First-principles data

[DFT (r2SCAN)] monoclinic CoOs3As8 (space group P2/m): average volume per atom = 16.7 Å^3/atom
[DFT (r2SCAN)] orthorhombic LiTiTa2N4 (space group Pnnm), no spin: volumetric mass density = 9.98 g cm⁻³, atomization energy per atom = 6.61 eV atom⁻¹, DOS at EF = 0.329 per eV per atom
[r2SCAN+U] Rb7CuPu8Cl48 (space group P3) (remark: the magnetic order is undecided): maximum on-site magnetic moment = 3.41 μ_B, magnetic polarization J = 0.00 T, FM stabilisation energy against the most favourable competing order = 0.0 meV per magnetic atom
[DFT (r2SCAN)] tetragonal Ta2Ru3Cd2 (space group I4/mmm): ΔEf = -0.32 eV atom⁻¹
[DFT (r2SCAN)] tetragonal YBi (yttrium bismuthide) (space group I4/mmm), no spin: average volume per atom = 32.0 Å^3/atom
[a fit to the RPA's screening (on r2SCAN's bands)] orthorhombic CuBe2AlS4 (space group Pmn2_1): range-separation parameter μ = 1.31 Å⁻¹
[r2SCAN+rVV10] monoclinic Be2GeSiAs4 (space group P2_1): compression modulus = 82 GPa
[DFT (r2SCAN)] tetragonal MnCo (space group P4mm): maximum on-site magnetic moment = 3.51 μ_B, magnetic polarization J = 0.24 T, unsigned degree of spin polarisation at EF = 24 %, FM stabilisation energy against the most favourable competing order = -119 meV per magnetic atom
[r2SCANh] orthorhombic In12Ga11Ge2P23 (space group Amm2), no spin: calculated bandgap energy = 1.20 eV
[hybrid DFT (HSE06)] AgCuGa2O4 (space group P-6m2): average volume per atom = 11.5 Å^3/atom
[DFT (LDA)] trigonal In2Ti3N4 (space group P-3m1): magnetic moment per atom = 0.00 μ_B/atom
[r2SCAN+rVV10] cubic K3BiS3 (space group P2_13): average volume per atom = 29.4 Å^3/atom; vs experimental value: volume = 30.13 Å³/atom (298 K, diffraction)